formula & space group & case & functional & remark & result & lab value \\
\hline
Ga$_5$PSb$_4$ & I-4 & at 3 GPa & CAM-B3LYP & - & theoretical direct band gap 3.607 eV & - \\
CdKO$_2$Rb & I4mm & - & DFT-PBEsol & - & lowest zone-centre optic mode frequency (negative when imaginary) 64.46 1/cm; mean high-frequency relative permittivity 3.272; strong optical absorption onset E$_{onset}$ at 10 μm⁻¹ 2.936 eV; power reflection coefficient at 589 nm 13.62 %; refractive index n (λ = 589 nm) 2.170; Im(ñ) at 589 nm 0.011 & - \\
chalcopyrite CuGaS$_2$ & - & -1% uniaxial strain along [110] & DFT-HSE06 & - & theoretical E$_{gap}$ 2.2 eV & unstrained CuGaS2 (chalcopyrite, I-42d): band gap = 2.4 eV \\
Mo & Im-3m & +2.4% uniaxial strain along [001] & SG4 & - & average volume per atom 16 Å³/atom & unstrained Mo (Im-3m): volume = 15.58 Å³/atom (diffraction) \\
Br$_2$CoCrS$_2$ & - & nanosheet, +1% uniaxial strain along a shortest lattice vector & MACE-MPA-0 (machine-learned potential) & - & strain-induced change in total energy 0.685 meV atom⁻¹; uniaxial stress as force per unit width (positive for tension) 0.839 N/m & - \\
Al$_5$NbTi$_2$ & I4/mmm & - & DFT-PBEsol & - & ΔH$_f$ -0.4 eV atom⁻¹ & - \\
Cr$_4$V$_3$ & R-3 & - & MACE-MPA-0 (machine-learned potential) & - & average volume per atom 12 Å³/atom & - \\
AlRuTa & Pmma & - & PET-OMAD-S (machine-learned potential) & - & isotropic shear modulus μ (Hill approximation) 84.26 GPa; E$_{VRH}$ 220.4 GPa; Poisson's ratio (Voigt–Reuss–Hill average) 0.308; speed of sound (longitudinal, polycrystalline) 5.208 km/s; transverse elastic wave velocity in the polycrystal 2.744 km/s; Debye characteristic temperature from elastic data 368.1 K & - \\
C$_3$GePb$_8$ & P3m1 & +0.5% biaxial strain in the (0001) plane & rev-vdW-DF2 & - & theoretical E$_{gap}$ 0.0 eV & - \\
AlInTe$_2$ & Cm & - & DFT-r2SCAN & - & theoretical direct band gap 0.844 eV & - \\
C$_6$Hf$_5$Ta & C2/m & - & PET-OMAD-S (machine-learned potential) & - & ΔH$_f$ -1.0 eV atom⁻¹ & - \\
AgCuS & Cmcm & - & r2SCAN+D4 & doubtful: it includes the strain energy of another functional's geometry & ΔH$_f$ -0.2 eV atom⁻¹ & - \\